Simulation summary

[r2SCAN] La1 Si2 Tc3 [P6/mmm, #191]: crystallographic density Dx = 7.82 g/cm^3, cohesive energy of the solid = 5.74 eV per atom, density of states at the Fermi energy = 1.027 per eV per atom
[r2SCAN+rVV10] As2 Hf1 [Pnma, #62]: width of the hyperbolic energy window = 0.00 eV, CIELAB chroma C*ab = 1, L* colour parameter = 76, a* value = -1, yellowness (b*) = 0.00, smallest principal plasma frequency ħω_p = 1.17 eV
[rev-vdW-DF2] Bi2 I1 Sb1 Te1 [R3m, #160]: crystallographic density Dx = 7.22 g/cm^3, decomposition energy (negative if stable) = 95 meV/atom
[r2SCAN+rVV10] As2 Ca1 Ge2 S2 [P3̄m1, #164]: E_f = -0.8 eV per atom
[a learned potential, harmonic, on a structure that the potential relaxed and DFT didn't] Cu1 Te2 [P3̄m1, #164]: minimum optical mode frequency at Γ from a machine-learning force field (MLFF, imaginary modes negative) = -33 1/cm, highest zone-centre mode wavenumber from an ML force field neglecting LO/TO splitting = 170 1/cm, lowest vibrational wavenumber among modes that double the unit cell (machine-learned force field, negative when imaginary) = 19 1/cm, imaginary soft-mode frequency from an ML potential (most negative value, 0 if none) = -33 1/cm, MLIP maximum phonon frequency = 175 1/cm
[r2SCAN+rVV10] skutterudite Sn₃Ir₂Te₃ (remark: without LO-TO splitting): highest Γ-point phonon frequency = 230 1/cm
[r2SCAN] Mg2Si [Fm-3m]: ion-clamped dielectric constant (r²SCAN) = 12.73 [experiment: electronic permittivity 13.3 (300 K, quoted from Madelung's handbook)]
[r2SCAN] Ca1 Pd2 Sr1 [Fm3̄m, #225]: E_f = -0.6 eV per atom
[r2SCAN+rVV10] GaSCl [Pnma]: mean atomic volume = 24 Å³/atom
[Boltzmann transport at a constant relaxation time (r2SCAN's bands fitted to HSE06's, with spin-orbit coupling)] TlYTe2 [R-3m], temperature: 600, bands: hse06, doping: 20: thermopower at 600 K for hole doping of 10²⁰ cm⁻³ within the constant scattering time approximation = 63 uV/K, hole m*_cond at p = 10²⁰ cm⁻³ and 600 K = 0.28 mₑ, p-type Fermi surface complexity factor Nv*K* at 10²⁰ cm⁻³ and 600 K = 0.7, maximum p-type power factor at 600 K (τ = 10 fs) = 4.7 μW/(cm K²), best-axis power factor S²σ at optimal hole doping at 600 K for a relaxation time of 10 fs = 5.7 μW/(cm K²), p-type power factor anisotropy at 600 K (best-axis peak over worst-axis value at the same doping) = 1.4
[an optimally tuned hybrid (PBE-based, with a spin-orbit correction)] Bi1 Cs1 F6 K2 [Pmmm, #47]: computed Eg^dir − Eg (optimally tuned hybrid) = 0.52 eV
[r2SCAN] As1 B5 Ca1 [P4mm, #99]: E_f = 0.0 eV per atom
[PBEsol] Ba1 Mg1 O6 Ta2 [R3, #146]: net magnetic moment μ = 0.0 Bohr magnetons per atom
[r2SCAN] Rh2 Sc1 Zn3 [P3̄m1, #164]: mean atomic volume = 15 Å³/atom
[r2SCAN+D4] As3 B1 Li6 [R3̄c, #167]: m*_DOS,e = 0.67 mₑ, closest approach in energy of the next band to the lowest conduction band in the vicinity of the CBM = 0.00 eV, smallest principal value of the conduction-band effective mass tensor = 0.38 mₑ, effective electron mass mn* in the direction of largest mass = 0.47 mₑ, CB to CB+1 separation ΔE at the CBM k-point = 0.18 eV, DOS effective mass md* for holes = 3.77 mₑ
[r2SCAN+rVV10] K1 O2 Sb1 [Ama2, #40]: mean atomic volume = 21 Å³/atom